rhombohedral BaBiO<sub>3</sub> (R-3, #148) (biaxial ε<sub>∥</sub> = +0.75%, (11-20) plane) was studied in r2SCAN+rVV10, where its volume per atom equals 16.4 A^3/atom. Experiment gives unstrained BaBiO3 (R-3) a volume of 16.52 Å³/atom (diffraction).
W3Ga (Pm-3n) was studied in rSCAN, where its density of states within about 0.2 eV of the Fermi energy equals 0.360 states/eV per atom.